First-principles data

formula & space group & system & experiment & theory & remark & result \\
\hline
In3Al2P4Sb & Imm2 & +1.6% uniaxial strain along [100], other dimensions held & - & DD-r2SCANH & - & calculated lowest direct bandgap 1.562 eV \\
B$_{2}$NP & P$\bar{4}$m2 & - & - & r²SCAN & - & lattice parameter a 2.904 Å; cell parameter along the c axis 8.164 Å; ρ 3.213 g/cc; mean nearest-neighbour distance 1.751 Å; minimum first-shell distance around B 1.675 Å; longest center-to-vertex distance in the B coordination polyhedron 1.888 Å \\
Nb$_{2}$W$_{3}$C$_{2}$N$_{3}$ & P$\bar{6}$m2 & - & - & OFR2 & - & E$_{f}$ -0.63 eV per atom \\
HfZr$_{2}$VN$_{4}$ & I4/mmm & - & - & r²SCAN & not the ground state & ρ 8.506 g/cc; mean nearest-neighbour distance 2.243 Å; lattice parameter a 4.512 Å; cell parameter along the c axis 8.973 Å; mean distance d$_{avg}$ of the 6 nearest atoms from the V site 2.252 Å \\
B5N4As & I-4 & - & - & GFN1-xTB (tight binding) & without LO-TO splitting & highest-frequency Γ mode without LO–TO splitting 1030 cm-1 \\
MgPb$_{2}$I$_{6}$ & C2/m & - & - & r2SCAN+rVV10 & - & atomic volume 40.2 Å3/atom \\
Sr2SiSe5 & Cm & - & - & GGA-PBEsol & without LO-TO splitting & highest-frequency Γ mode without LO–TO splitting 452 cm-1 \\
Rb2TeBrCl5 & Cm & - & - & r2SCAN+D3(BJ)-ATM & - & ε$_{∞}$ (isotropic average) 3.240; n$_{∞}$ (orientational average) 1.800 \\
ordered CsMg$_{0.5}$Cd$_{0.5}$As$_{0.75}$P$_{0.25}$ & Fmm2 & - & - & PET-MAD-S 1.6 (machine-learned potential) & - & E$_{f}$ -0.69 eV per atom \\
KVI3 & P63/mmc & - & - & r²SCAN & not the ground state & electron band mass 2.28 m₀ \\
ZrAg2 & I4/mmm & on the lattice of YAg2 & - & MS2 & - & electronic DOS in a window of about ±0.2 eV centered on the Fermi energy 0.608 states/eV per atom; average electron speed at the Fermi level 2.172 10⁵ m/s \\
ordered Ga$_{0.8}$Al$_{0.2}$P$_{0.8}$As$_{0.2}$ & I$\bar{4}$m2 & - & - & PET-OMAD-S (machine-learned potential) & - & E$_{f}$ -0.41 eV per atom \\
ordered SnS$_{0.5}$Se$_{0.5}$ & I4$_{1}$/amd & - & - & BEEF-vdW & without LO-TO splitting & highest-frequency Γ mode without LO–TO splitting 154 cm-1 \\
Ba4GeP & P4/mmm & +1.8% shear strain between [110] and [001] & - & GGA-PBEsol & without LO-TO splitting & highest-frequency Γ mode without LO–TO splitting 190 cm-1 \\
IrGe & P2$_{1}$3 & - & IrGe (Pnma): volume = 15.37 Å³/atom (diffraction) & r²SCAN & - & atomic volume 14.5 Å3/atom \\
ordered Cd$_{0.25}$Hg$_{0.75}$S$_{0.25}$Te$_{0.75}$ & R3m & - & - & r²SCAN & - & E$_{f}$ -0.29 eV per atom \\
Cs$_{2}$AgRhH$_{6}$ & P$\bar{3}$m1 & - & - & LAK & doubtful & electron band mass 0.84 m₀ \\
PdPtAgAl & I4/mmm & - & - & r²SCAN & - & atomic volume 15.1 Å3/atom \\
VMo3N4 & P-6m2 & - & - & PET-OMat-S (machine-learned potential) & - & atomic volume 9.7 Å3/atom \\
BiRhCl6 & C2 & - & - & rVV10 & without LO-TO splitting & highest-frequency Γ mode without LO–TO splitting 294 cm-1 \\
Ba$_{2}$Sb & I4/mmm & -1% uniaxial strain along [110] & - & GGA-PBEsol & - & atomic volume 40.7 Å3/atom \\
ordered Ba$_{0.5}$Sr$_{0.5}$LaPt$_{4}$ & Immm & - & - & PET-MAD-S 1.6 (machine-learned potential) & - & atomic volume 24.1 Å3/atom \\
BaAg$_{2}$Ge$_{2}$ & I4/mmm & - & volume = 22.42 Å³/atom (diffraction) & optB86b-vdW & - & atomic volume 22.9 Å3/atom \\
PtNi & R$\bar{3}$m & on the lattice of CuNi & unstrained Ni0.5Pt0.5 (alloy, Fm-3m): ordered moment = 0.28 μB (for Ni, magnetic diffuse neutron scattering) & HISS & - & electronic DOS in a window of about ±0.2 eV centered on the Fermi energy 0.191 states/eV per atom; electron spin polarization in an energy window around E$_{F}$ 21.82 %; maximum spin magnetic moment on a single atom 1.165 μB \\
ordered PbSe$_{1.25}$S$_{0.75}$ & Cm & - & - & GGA-PBEsol & - & E$_{f}$ 0.00 eV per atom \\
KAgGeCl$_{6}$ & F$\bar{4}$3m & - & - & r2SCAN+rVV10 & - & atomic volume 23.3 Å3/atom \\
NbCo$_{4}$Al$_{5}$ & P4/mmm & - & - & LDA & - & calculated band gap 0.00 eV \\
Ti$_{3}$Zn$_{2}$Al & P4/mmm & - & - & r²SCAN & - & lowest Γ-point phonon frequency excluding acoustic modes (imaginary reported as negative) 113.8 cm-1 \\
CsSbS$_{2}$ & R$\bar{3}$m & - & - & r²SCAN & - & E$_{f}$ -0.75 eV per atom \\
delta-WN & P-6m2 & - & formation enthalpy = -24.5 kJ/mol (δ, WC-type, 298 K) & RPA@r2SCAN & doubtful: it includes the strain energy of another functional's geometry & E$_{f}$ -0.08 eV per atom \\
ordered K$_{0.5}$Rb$_{1.5}$ZnSe$_{2}$ & Cm & - & - & MACE-MPA-0+D3(BJ) (machine-learned potential) & - & shear modulus (VRH average) 7.41 GPa; isotropic Young's modulus in the Voigt–Reuss–Hill (VRH) scheme 20.14 GPa; highest Gamma-point phonon wavenumber of the calculated cell 214.9 cm-1; enthalpy of mixing ΔH$_{mix}$ from the Ibam end members K$_{2}$ZnSe$_{2}$ and Rb$_{2}$ZnSe$_{2}$ 2.202 meV atom⁻¹; Poisson's ratio ν$_{H}$ in the Hill approximation 0.358; polycrystalline longitudinal elastic wave velocity v$_{l}$ 2.890 km s⁻¹ \\
Hg$_{2}$MnZnS$_{2}$Se$_{2}$ & P1 & +3% biaxial strain in the (001) plane & - & r2SCAN+rVV10 & - & magnetic moment 0.00 μB/atom \\